We ran HSE06 hybrid DFT on A15 V3Ir [Pm-3n] (-3% uniaxial strain along [001]) (remark: without LO-TO splitting) and found that its maximum zone-center phonon frequency (no LO-TO splitting) is 350 1/cm.
When the Pt-Rh-Al compound PtRhAl2 [I-4m2] is calculated with SevenNet-l3i5 (machine-learned potential) (remark: without LO-TO splitting), the maximum zone-center phonon frequency (no LO-TO splitting) is 301 1/cm.
When YAg2GaS4 [I-4] is calculated with HSE12s (remark: without LO-TO splitting), the maximum zone-center phonon frequency (no LO-TO splitting) is 356 1/cm.
When cesium rubidium cadmium arsenide (CsRbCd2As2) [P4mm] is calculated with PET-MAD-S 1.6 (machine-learned potential) (remark: without LO-TO splitting), the maximum zone-center phonon frequency (no LO-TO splitting) is 166 1/cm.
When KLaTi2O6 [C2/m] is calculated with DFT (PBEsol) (remark: without LO-TO splitting), the maximum zone-center phonon frequency (no LO-TO splitting) is 824 1/cm.
We ran HSEsol on chromium nitride (Cr3N) [P6322] (remark: without LO-TO splitting) and found that its maximum zone-center phonon frequency (no LO-TO splitting) is 702 1/cm.
We ran GAM on V2Sn [I4/mmm] (remark: without LO-TO splitting) and found that its maximum zone-center phonon frequency (no LO-TO splitting) is 299 1/cm.
In experiments on GeO2 (P3121), the highest zone-centre phonon is 960 cm⁻¹ (Raman). When alpha-quartz GeO2 [P3121] is calculated with rigid-ion Morse (force field) (remark: without LO-TO splitting), the maximum zone-center phonon frequency (no LO-TO splitting) is 1041 1/cm.
When AlIn3NP3 [Cm] ([100], [010] shear strain component = +2.4%) is calculated with PET-MAD-S 1.6 (machine-learned potential) (remark: without LO-TO splitting), the maximum zone-center phonon frequency (no LO-TO splitting) is 644 1/cm.
We ran HSE06 hybrid DFT on Zr2TaNbO8F2 [P2] (remark: without LO-TO splitting) and found that its maximum zone-center phonon frequency (no LO-TO splitting) is 917 1/cm.
When lithium gold silicide (LiAu2Si) [Fm-3m] is calculated with AM05 (remark: without LO-TO splitting), the maximum zone-center phonon frequency (no LO-TO splitting) is 373 1/cm.
When Mg4PdAl [I422] is calculated with EAM (force field) (remark: without LO-TO splitting), the maximum zone-center phonon frequency (no LO-TO splitting) is 327 1/cm.
When In2Ga3SbAs4 [R3m] is calculated with SG4 (remark: without LO-TO splitting), the maximum zone-center phonon frequency (no LO-TO splitting) is 252 1/cm.
When cubic double perovskite Ba2BiTaO6 is calculated with MACE-MPA-0 (machine-learned potential) (remark: without LO-TO splitting), the maximum zone-center phonon frequency (no LO-TO splitting) is 759 1/cm.
We ran r2SCAN meta-GGA on the Ti-Mn-Fe compound Ti3Mn2Fe [P4/mmm] (+3% equibiaxial strain in (001), other strain components zero) (remark: doubtful; without LO-TO splitting) and found that its maximum zone-center phonon frequency (no LO-TO splitting) is 255 1/cm.
When HgMoO4 [C2/c] (+2.4% uniaxial strain along [100], other dimensions held) is calculated with DFT (PBEsol) (remark: without LO-TO splitting), the maximum zone-center phonon frequency (no LO-TO splitting) is 904 1/cm.